DFT results

In experiments on InN (Fm-3m), the bulk modulus is 170 GPa.
Task: estimate the PBEsol result for B1 InN.
Answer: compression modulus 179 GPa

Q: What does MACE-MPA-0 (machine-learned potential) give for Ta₂Ru₂RhCo₃ (space group C2/m)?
A: The V/N is 14 Å3/atom.